Simulation summary

Calculations on rock salt barium sulfide (Fm3̄m, No. 225) with PBEsol yield a volume of 31.9 Å3/atom. Experiment gives BaS (Fm-3m) a volume of 32.58 Å³/atom (diffraction).
With LDA, we obtain for cubic K3Sb (Fm-3m) a volume of 34.5 Å3/atom. In the lab, it shows a volume of 38.29 Å³/atom (diffraction).
With PBEsol, we obtain for intermetallic Ru₅Rh (R32, No. 155) a volume of 13.3 Å3/atom.
Calculations on niobium arsenide (NbAs) (I4₁md, No. 109) (under an applied pressure of 5 GPa) with PBEsol yield a volume change of -2.632 %.
Calculations on BAs (F-43m) (on the lattice of BP) with HSE06@PBE yield a calculated E_gap of 1.68 eV. Experiment gives unstrained BAs (zincblende, F-43m) a band gap of 1.82 eV.
With LDA, we obtain for perovskite cesium cadmium fluoride (+2% equibiaxial strain in (001)) a volume of 17.3 Å3/atom.
With PBEsol, we obtain for Hf₃MoAl₂N₂ (hafnium molybdenum aluminum nitride) (P3m1, No. 156) a mass density of 10.03 g cm⁻³, an average nearest-neighbour interatomic distance of 2.344 Å, an a-axis length of 3.135 Å, a unit-cell edge length c of 13.88 Å and an average of the 3 shortest interatomic distances from the Hf site of 2.209 Å.
Calculations on AlTiCN (R3m, No. 160) with revTPSS yield a density of electronic states g(E) within roughly 0.2 eV on either side of the Fermi level of 0.063 states/eV per atom.
With PBEsol, we obtain for InAlP2 (P-4m2) (+1.6% uniaxial strain along [110]) a modulus of rigidity (Hill average) of 37.94 GPa, an E_VRH of 97.33 GPa, a strain energy of 1.285 meV/atom, a longitudinal stress in uniaxial tension (+) or compression (−) of 1.158 GPa and an isotropic Poisson ratio (VRH) of 0.283.
Calculations on rock-salt TiN (Fm-3m) (at 6 GPa) with GFN1-xTB (tight binding) yield a volume of 8.9 Å3/atom. In experiments on TiN (Fm-3m) at ambient pressure, the volume is 9.51 Å³/atom (diffraction).
With WC, we obtain for intermetallic CaMg₂Bi₂ (P3̄m1, No. 164) a CBM effective mass of 0.04 m₀.
Calculations on wurtzite boron phosphide ((112̄0) biaxial strain, ε∥ = +2.4%, ε⊥ = 0) with PBE0@PBE yield a calculated E_gap of 2.36 eV. Experiment gives unstrained BP (F-43m) a band gap of 2.1 eV.
With vdW-DF-cx, we obtain for rhombohedral aluminum carbide (R3̄m, No. 166) a calculated minimum vertical band gap of 1.944 eV.
Calculations on GaBAs₂ (P4̄m2, No. 115) (-2.4% equibiaxial strain in (001)) with LDA yield a strain energy of 12.65 meV/atom and an average in-plane stress (tensile positive) of -4.966 GPa.
Calculations on Na₂F (sodium fluoride) (P3̄m1, No. 164) with PBEsol yield an electron-phonon resistivity at 300 K of 7.2 μΩ-cm.
With PET-OMAD-S (machine-learned potential), we obtain for hexagonal niobium diboride a volume of 9.1 Å3/atom.